Computed values

1. trigonal GeSi5C6 (space group P3m1, no. 156), +3% uniaxial strain along [11-20]: DFT-PBE hole effective mass (harmonic mean over directions) 0.588 m0
2. hcp Au (space group P63/mmc), +1% biaxial strain in the (11-20) plane: EAM (force field) atomic volume 16.9 Å^3/atom; vs measured: unstrained Au (P63/mmc): volume 17.77 Å³/atom (diffraction)
3. CuPt-ordered In0.5Ga0.5P (space group R3m, no. 160): GLLB-SC conduction-band effective mass 0.12 m0; vs measured: In0.5Ga0.5P (partially ordered, R3m): electron mass 0.08 m_e (film, from linear shift of interface free-electron to acceptor line in GaAs/In0.5Ga0.5P heterostructure, magneto-photoluminescence)
4. tetragonal Ni-Cu compound NiCu (space group I41/amd, no. 141): LAK (remark: doubtful) D(E) averaged from about 0.2 eV below to about 0.2 eV above EF 1.063 states/eV per atom
5. hexagonal niobium tungsten telluride NbWTe4 (space group P-6m2, no. 187): DFT-PBE D(E) averaged from about 0.2 eV below to about 0.2 eV above EF 0.572 states/eV per atom
6. monoclinic ordered Zr0.5Hf0.5O2 (space group P21, no. 4): SevenNet-0 (machine-learned potential) atomic volume 11.9 Å^3/atom
7. trigonal GaAlPSb (space group P3m1, no. 156): PBE+D3 Debye temperature (elastic) 335.1 K
8. orthorhombic W-Mo-Ir-Ag compound WMoIrAg (space group Pmm2, no. 25): DFT (LDA) D(E) averaged from about 0.2 eV below to about 0.2 eV above EF 0.671 states/eV per atom, ⟨vF⟩ 4.027 10⁵ m/s
9. tetragonal Fe3SSe2 (space group P4/nmm, no. 129), +0.8% biaxial strain in the (001) plane: rev-vdW-DF2 atomic volume 17.5 Å^3/atom
10. Eu3In2O5F2 (space group I4/mmm): SevenNet-l3i5 (machine-learned potential) formation energy per atom -2.44 eV/atom
11. orthorhombic perovskite SrZrO3 (space group Pnma, no. 62): DFT-PBEsol lowest zone-center optical phonon frequency (negative if imaginary) 94.06 cm-1, average ε∞ 4.671, mean long-wavelength refractive index 2.161
12. cubic LaAlO3 (space group Pm-3m, no. 221), -0.5% biaxial strain in the (001) plane: LAK strain energy Es 0.905 meV/atom, ⟨σ∥⟩ (tension positive) -1.990 GPa
13. hexagonal hafnium gallium aluminum carbide Hf4GaAlC2 (space group P-6m2, no. 187): SevenNet-0 (machine-learned potential) bulk elastic modulus 128 GPa
14. monoclinic yttrium indium gallium antimonide YInGaSb3 (space group C2/m, no. 12): DFT-PBE atomic volume 27.6 Å^3/atom
15. orthorhombic potassium yttrium titanium oxide KYTi2O6 (space group Amm2, no. 38): DFT-r2SCAN computed energy band gap 2.66 eV
16. tetragonal tungsten nitride W2N (space group P42/mnm, no. 136): DFT-PBEsol atomic volume 12.3 Å^3/atom
17. tetragonal NaSr2SiI (space group P4mm, no. 99), -1% uniaxial strain along [001]: DFT-PBEsol mean strain normal to the load axis 0.037 %
18. orthorhombic Mg2Sn2STe3 (space group Pmmm, no. 47), +4.5% biaxial strain in the (001) plane, other dimensions held: DFT-PBEsol computed energy band gap 0.00 eV
19. rhombohedral scandium calcium zirconium oxide Sc2CaZrO6 (space group R3, no. 146): DFT-r2SCAN computed energy band gap 4.85 eV
20. monoclinic SnSi2O6 (space group C2, no. 5), on the lattice of GeSi2O6: DFT-PBE lowest zone-center optical phonon frequency (negative if imaginary) 118.7 cm-1, average ε∞ 2.887, mean long-wavelength refractive index 1.699
21. VOF3 (space group P21/c), +0.75% biaxial strain in the (010) plane: PBE+D3(BJ) computed lowest direct bandgap 3.334 eV
22. monoclinic ordered Mg0.5Zn0.5O (space group C2/m, no. 12), +3% biaxial strain in the (001) plane, other dimensions held: DFT-r2SCAN hole effective mass (harmonic mean over directions) 1.626 m0
23. monoclinic Ga2AlPAs2 (space group Pm, no. 6): GFN1-xTB (tight binding) Hill shear modulus 30.43 GPa, Hill-averaged Young's modulus 77.55 GPa
24. NaCl-type NaI, -4.5% uniaxial strain along [111]: DFT-r2SCAN conduction-band effective mass 0.28 m0